Simulation summary

Formula	Space group	Case	Theory	Remark	Result	observed
Ag3V4CaO12	Im-3, cubic	-	PBE+U	-	V/N 10.9 Å³ per atom	-
MoW3GeSi7	Imm2, orthorhombic	+1.2% (001) biaxial strain	PET-OMat-S (machine-learned potential)	-	V/N 14.1 Å³ per atom	-
MoWS2Se2	Pm, monoclinic	(001) biaxial strain, ε∥ = +3%, ε⊥ = 0	LDA	-	directionally averaged hole effective mass (harmonic mean) 0.723 mₑ	-
Ga5Al3P4As4	P1	on the lattice of In5Al3P4As4	SevenNet-l3i5+D3(BJ) (machine-learned potential)	-	lowest zone-center optical phonon frequency (negative if imaginary) 71.21 cm⁻¹	-
Al2In3P5	R3m, rhombohedral	at the lattice parameters of Ga3Al2P5	r²SCAN+rVV10	-	calculated Eg 1.33 eV	Al2In3P5 (alloy, P63mc): band gap 2.23 eV (nanostructure, 300 K, photoluminescence)
L21 Zn2AgAu	-	-	PBE+D3	without LO-TO splitting	maximum zone-center phonon frequency (no LO-TO splitting) 135 cm⁻¹	-
RbOH	Cmcm, orthorhombic	+1% (001) biaxial strain	revPBE	doubtful: it relaxed to a cell whose proportions differ from the given one's by over 8%	elastic strain energy 0.368 meV per atom; half-trace of the in-plane stress tensor (compression negative) 0.258 GPa	-
Pb3Sn	P3m1, trigonal	P = 0.5 GPa	LDA	doubtful	total density of states (TDOS) at EF 0.222 states/eV per atom	-
NaTaO3	R-3	-	GLLB-SC	doubtful	directionally averaged hole effective mass (harmonic mean) 3.220 mₑ	-
Zn2Cd2Se2TeS	P3m1, trigonal	at the lattice parameters of Hg2Zn2Se2TeS	r2SCAN	-	calculated Eg 0.24 eV	-
Al2FeO4 spinel	-	+1.5% (001) biaxial strain	PBEsol	-	magnetic moment per atom 0.00 μB per atom	-
HfSiO4	P-6m2, hexagonal	+1% (10-10) biaxial strain	PBEsol	without LO-TO splitting	maximum zone-center phonon frequency (no LO-TO splitting) 1150 cm⁻¹	unstrained HfSiO4 (I41/amd): highest zone-centre phonon 1022 cm⁻¹ (powder, Raman spectroscopy)